Calculated properties

rVV10 run on V₂TaMoS₈ (P-6m2, #187), iodine dopant on a sulfur site (site 4 of 4), 1 in 24 finished: lattice constant a = 3.265 Å, lattice constant c = 24.78 Å, mean distance from the doped site to its 3 nearest neighbours = 2.870 Å, change in volume per atom = 2.092 %
PBEsol run on Fe3Co3Pt2Ni2 (P4mm), neutral Co-on-Pt antisite (next to 8 Ni and 4 Pt), 40-atom cell finished: mean outward shift of the defect site's first shell of neighbours = -0.073 Å, largest shift of a host atom = 0.180 Å
PBEsol run on full-Heusler Sr₂AuBi finished: volume = 30.3 Å³/atom
HISS run on wurtzite-derived Mg₂PN₃, gallium dopant on a phosphorus site, 1 in 6 finished: computed widest gap near the Fermi level = 3.252 eV, net spin moment of the cell = 2 μB, largest spin moment on one atom = 0.630 μB [experiment: undoped Mg2PN3 (Cmc21): band gap = 5.0 eV (powder, diffuse reflectance)]
r2SCAN run on Li₃CeBi₂ (C2/m, #12) finished: magnetic moment = 0.17 μB/atom
HSE06 run on CaIr₄Zn₈ (I4/mmm, #139), gold dopant on an iridium site, 6.25% Au finished: density of states within about 0.4 eV of the Fermi level = 0.275 states/eV per atom
PBEsol run on Ba₂AuTe₂F₂ (P-4m2, #115), neutral fluorine vacancy defect (site 1 of 2), 28-atom cell, from the pure elements finished: formation energy = 4.36 eV
HSEsol run on BaGaAlTe₄, thin film exposing the (100) face, about 8 Å thick (on the ordered crystal's own axes), with Se for the outermost Te finished: ionization potential = 5.97 eV